Calculated properties

According to HSE06, NaAgAl2F8 [P21/m] has a ΔH_f of -3.18 eV atom⁻¹. At the r²SCAN level, Nd2Te3O12 [P-3m1] shows a bulk elastic modulus of 114 GPa. According to HSE06, Be2PoTe [P-4m2] has a theoretical E_g^dir of 2.39 eV. According to r²SCAN, a (10-13)-oriented Pt2CuB surface [P63/mmc] (remark: perhaps lowered by a distortion) has an E_surf of 1.42 J/m². According to r2SCAN+rVV10, ZrInBi [P4/nmm] has a magnetization M of 0.00 Bohr magnetons per atom. According to r²SCAN, Co3Ru [P63/mmc] has a maximum magnetic moment on an individual atom of 1.94 μB, a magnetization of 1.63 T, an absolute value of the spin polarization at E_F of 32 % and a ferromagnetic stabilization energy relative to the lowest competing magnetic order of 19.3 meV per magnetic atom. At the r²SCAN level, Ta3S2 [Aem2] shows a cell volume per atom of 18.3 Å³/atom. When it is measured, the volume is 18.05 Å³/atom (diffraction). According to DD-RSH-CAM with spin-orbit coupling, Sr5Ca3Nb8Si4O28 [P1] has a theoretical band gap of 2.47 eV. According to r²SCAN, Heusler Pd2TiSn has a cell volume per atom of 16.6 Å³/atom. According to r2SCAN+U, FeO (iron(II) oxide) [I-4m2] has a magnetization M of 0.00 Bohr magnetons per atom. According to r2SCAN+rVV10, a (0 1 0)-oriented Zn5In4As4Te5 surface [Imm2] has an E_surf of 0.42 J/m². According to r2SCAN+rVV10, Cd2Sn2Sb3As [C2] has a magnetization M of 0.00 Bohr magnetons per atom. At the PBEsol level, MgHfPd [P4/nmm] shows a bulk elastic modulus of 91 GPa. According to r2SCAN+rVV10, ZnB2O4 [I-4] has a modulus of elasticity in shear of 111 GPa and a modulus of elasticity in tension of 282 GPa. According to r²SCAN, NaY7C4 [P-6m2] has a modulus of elasticity in shear of 23 GPa and a modulus of elasticity in tension of 59 GPa. According to r²SCAN, Ni2Ga3 [P-3m1] has a density ρ of 7.98 g cm⁻³, an energy relative to competing phases of -36 meV atom⁻¹, a cohesive energy of the solid of 3.98 eV atom⁻¹ and a D(E_F) of 0.26 per eV per atom.